First-principles data

r2SCAN+rVV10 run on barium strontium antimonide (BaSrSb3) (No. 44) finished: crystal density = 5.75 g/cm3, energy relative to competing phases = 43 meV/atom, cohesive energy per atom = 3.48 eV atom⁻¹, DOS at E_F = 0.40 per eV per atom
r2SCAN+rVV10 run on NaCa(BF4)3 (No. 149) finished: average volume per atom = 17 Å^3/atom
r2SCAN, of the electrons alone, at long wavelengths run on MoO3·H2O (No. 36) finished: double refraction = 0.523, refr. index = 2.005
PBEsol run on Li-Tb-In compound Li2TbIn (No. 225), temperature: 300, doping: 20 (remark: 4f levels left out) finished: electron m*_cond at n = 10²⁰ cm⁻³ and 300 K = 0.31 m_e, Fermi surface complexity factor at 300 K for an electron concentration of 10²⁰ cm⁻³ = 8.7, hole conductivity effective mass m*_c (p = 10²⁰ cm⁻³, T = 300 K) = 0.42 m_e, p-type N_v*K* at 300 K and a carrier density of 10²⁰ cm⁻³ = 3.5
r²SCAN run on rhombohedral Al4C3 (R-3m) finished: average volume per atom = 11 Å^3/atom; vs measured: volume 11.42 Å³/atom (diffraction)
r²SCAN run on copper tantalum chloride (CuTaCl6) (No. 146) finished: E_f = -1.3 eV atom⁻¹
r2SCAN+rVV10 run on Ca3Al2As4 (C2/c) finished: E_f = -1.1 eV atom⁻¹
HSE06 run on BaAlF5 (P212121) finished: computed band gap E_g = 10.0 eV
r²SCAN run on claudetite (As2O3) (P21/c) finished: ion-clamped dielectric constant = 3.76
PBEsol run on calcium platinum germanide (CaPtGe) (No. 194) finished: magnetic moment per atom = 0.0 Bohr magnetons per atom
RPBE run on Ni-Cd-Zn compound Ni3CdZn2 (No. 123), compare: mixture finished: RPBE equilibrium volume = 13.57 Å^3/atom, RPBE formation energy = -0.130 eV atom⁻¹
an independent-particle absorption spectrum (r2SCAN, shifted to HSE06's gap) run on In3SnPSe3 (No. 156) finished: ε_∞ (IPA) = 9.18, computed optical absorption edge minus bandgap = 0.09 eV
r²SCAN run on lanthanum yttrium fluoride (La5YF18) (No. 8) finished: crystal density = 5.84 g/cm3, cohesive energy per atom = 6.14 eV atom⁻¹
r²SCAN run on palladium gallium antimonide (Pd2GaSb) (No. 31), wavelength: 633, thickness: 10 finished: C* (CIE L*C*h) = 3, solar absorptivity of a planar surface = 40 %, luminous transmittance in daylight (10 nm film) = 20 %, width of the hyperbolic energy window = 0.00 eV, difference in reflectivity between polarization directions at a wavelength of 633 nm = 8 points, average C_abs/V of a small sphere in water (λ = 400–700 nm) = 13.9 μm² per μm³
PBEsol run on TaVP (I4/mmm), wavelength: 450, thickness: 10 finished: lowest principal plasma energy = 4.35 eV, optical reflectance for 450 nm light = 56 %, Q_LSP (−ε′/ε″) at 450 nm = 0.05, perceptual lightness L* = 81, a* value = -2, b* color value (+ yellow, − blue) = 2
r2SCAN+rVV10 run on tolbachite (CuCl2) (No. 12) finished: average volume per atom = 21 Å^3/atom; vs measured: volume 21.92 Å³/atom (diffraction)